Simulation summary

dinickel boride (Ni2B) [I4/mcm, tetragonal] by PBEsol => V/N 8 A^3/atom [experimental value: volume = 8.82 Å³/atom (diffraction)]
samarium(III) oxide (Sm2O3) [C2/m, monoclinic] by LDA => formation energy from the elements -3.7 eV per atom [experimental value: formation enthalpy = -1823 kJ/mol, or -3.779 eV/atom (powder, 298.15 K, assessed combustion and solution calorimetry)]